indium metal in Im-3m was studied in DFT (PBEsol), where its atomic volume equals 25.8 A^3/atom. As measured, In (I4/mmm) has a volume of 26.02 Å³/atom (diffraction).
Within SevenNet-0 (machine-learned potential), Hg2Te3Zn in P3m1 is found to have an atomic volume of 34.3 A^3/atom.